Computed values

Formula	Space group	System	Functional	Remark	Result	measured
Pd2LaGe2	#139	under 6 GPa pressure	DFT (LDA)	-	DOS within ~0.2 eV of E_F 0.559 states/eV per atom	-
WCoBa2O6	#225	biaxial ε_∥ = +1.5%, (001) plane	PET-OMat-S (machine-learned potential)	-	atomic volume 14.1 Å^3/atom	unstrained WCoBa2O6 (Fm-3m): volume 13.33 Å³/atom (diffraction)
Nb2CN	#227	-	optB86b-vdW	doubtful: it includes the strain energy of another functional's geometry	energy relative to the R-3m ordering 5.415 meV atom⁻¹	-
Y3Si6N11	#100	-	mBJ	-	directional harmonic mean hole mass ⟨1/m_h*⟩⁻¹ 1.711 m_e	-